optB86b-vdW run on Ti2V2C3 (space group #160), P = 3 GPa finished: electronic DOS in a window of about ±0.2 eV centered on the Fermi energy = 0.494 states/eV per atom
GW (G0W0@PBE) run on antifluorite magnesium silicide finished: calculated Eg (direct) = 2.377 eV [observed: smallest direct gap = 2.17 eV (roughly, at 77 K, by reflectivity)]
LDA run on CrAu3 (space group #139) finished: net magnetization = 0.00 μ_B/atom
r2SCANh run on CsNa2AgO2 (space group #139) finished: calculated band-gap energy = 3.03 eV
PBEsol+DMFT run on VW3O8 (space group #44) finished: max. long-lived d moment (PM state) = 0.501 μ_B, largest instantaneous d-shell magnetic moment = 1.666 μ_B, QP mass enhancement = 1.298
MACE-MPA-0 (machine-learned potential) run on Ti8Rh (space group I4/mmm) finished: E_f = -0.16 eV atom⁻¹
PBEsol run on Fe3PtPd2Ni2 (space group #38) finished: V/N = 12.6 Å³/atom
PBEsol run on Co7Ni5 (space group Pmm2), +2% uniaxial strain along [001] finished: net magnetization = 1.22 μ_B/atom